Simulation summary

We ran DFT-LDA on PbMgSe2 (Cm) (remark: doubtful: this method may have relaxed the cell to another structure than the given one) and found that its theoretical minimum direct band gap is 0.707 eV. When HfSnO$_3$ (R$\bar{3}$, rhombohedral) ((0001) biaxial strain, ε$_∥$ = +3%, ε$_⊥$ = 0) is calculated with DFT-LDA, the theoretical minimum direct band gap is 3.109 eV. We ran PBE+D3(BJ) on NaH$_4$N$_3$C$_3$O$_4$ (P$\bar{1}$, triclinic) (+1% [001] uniaxial strain) and found that its theoretical minimum direct band gap is 4.620 eV. As measured, unstrained NaH4N3C3O4 (P-1) has an optical gap of 5.06 eV (powder, UV/Vis absorption edge). When GaInS$_3$ (R3c, rhombohedral) is calculated with HSE06@PBE (remark: doubtful: the step to a band edge, which was taken from another method's bands, may not hold here), the theoretical minimum direct band gap is 1.088 eV. When GaInS3 (P61) is measured, the band gap is 2.73 eV (imaging spectroscopic ellipsometry). When Zn$_5$CdS$_6$ (P3m1, trigonal) is calculated with PBE+D3(BJ), the theoretical minimum direct band gap is 1.872 eV. We ran GFN1-xTB (tight binding) on ordered Hf$_{0.25}$Ti$_{0.75}$O$_2$ (P2, monoclinic) (biaxially strained by +1.5% in the (001) plane) and found that its theoretical minimum direct band gap is 1.843 eV. We ran PBE0 on ZrSiC2 (P63mc) (-3% biaxial strain in the (0001) plane) and found that its theoretical minimum direct band gap is 2.183 eV. We ran HSE on Mg2SSe (P-4m2) and found that its theoretical minimum direct band gap is 3.841 eV. When In2GaAlSb4 (Cm) is calculated with r2SCAN+rVV10, the theoretical minimum direct band gap is 0.344 eV. We ran HSE06@PBE on Rb2Sn2Cl3I3 (Pmmm) and found that its theoretical minimum direct band gap is 0.657 eV. We ran HSE06@PBE on Li8SnO6 (R-3) and found that its theoretical minimum direct band gap is 5.821 eV. When AlB$_3$N$_4$ (Imm2, orthorhombic) is calculated with optB88-vdW, the theoretical minimum direct band gap is 2.918 eV.